DFT (PBEsol) predicts that Sb substituting for Hg in Cd1 Hg1 S1 Se1 in R3m (biaxially strained by -1.5% in the ordered crystal's own (0001) plane, 1 out of 7) has a length of lattice vector a of 4.174 angstrom, a lattice constant c of 21.43 angstrom, an average of the 4 shortest interatomic distances from the doping site of 2.680 angstrom and a ΔV_atom/V_atom of 2.162 %.

r2SCAN meta-GGA gives a FeB-type hafnium monosilicide(100) slab (6.8-Å-thick slab) a WF of 2.77 eV.

GW (G0W0@PBE) predicts that HgIn₂Te₄ (mercury indium telluride) in I4̄2m has a calculated band-gap energy of 0.94 eV. As measured, it has a band gap of 0.9 eV (defect stannite, single crystal, 300 K, direct, E perpendicular to c, electroreflectance).

rVV10 predicts that H2CoO2 in C2/m has a highest spin moment of any atom of 2.491 Bohr magnetons.

DFT-LDA predicts that Ge substituting for Ga (site 2 of 3) in Ga₃AlO₆ (gallium aluminum oxide) in R3 (Ge doping level: 16.7%) (remark: doubtful: the moment doesn't fit the electron count, so bands are partly filled on this k-mesh) has a calculated largest spacing between adjacent energy levels near the Fermi level of 2.167 eV and a calculated E_LUMO − E_HOMO of 0.000 eV. When Al0.5Ga1.5O3 (alloy, monoclinic beta, C2/m) is measured, the band gap is 5.15 eV (film, XPS energy loss onset).

TPSS predicts that a Pb1 S1 Se1 Sn1(112̄0) slab in R3m (8.4-Å-thick slab) has an ionisation energy of 4.43 eV.

DFT (PBEsol) gives the (112̄0) surface of SnGe₃ (tin germanide) in R3m (8.3-Å-thick slab passivated with hydrogen) an ionisation energy of 4.45 eV.

DFT (PBEsol) predicts that a C1 N2 Ti3(001) slab in Immm (13.5-Å-thick slab) has a WF of 2.99 eV.

PBE0 gives a nanosheet of Cl2 Cu2 P2 W1 in Fmm2 (4L) (remark: doubtful: the step to a band edge, which was taken from another method's bands, may not hold here) a calculated band-gap energy of 0.00 eV.

DFT-LDA predicts that a Ge2 S1 Se1(010) slab in Cm (5.8-Å-thick slab) has an ionisation energy of 5.12 eV. In experiments on Ge2 S1 Se1 (alloy, Pnma), the ionisation energy is 5.6 eV (XPS).

PET-MAD-S 1.6+D3(BJ) (machine-learned potential) predicts that a nanosheet of S1 Se1 Zr1 in P3m1 (2L) has a cleaving energy of 0.36 J/m^2.

DFT-LDA predicts that Zn substituting for Al (next to 6 Al and 6 Mg) in Mg-Al compound Mg₃Al₄ in C2/m (Zn doping level: 3.12%) (remark: doubtful: the cells may differ in a second way, such as a distortion that only some of them made, so their differences needn't come from the stated change) has a DOS within ~0.4 eV of EF of 0.405 states/eV per atom.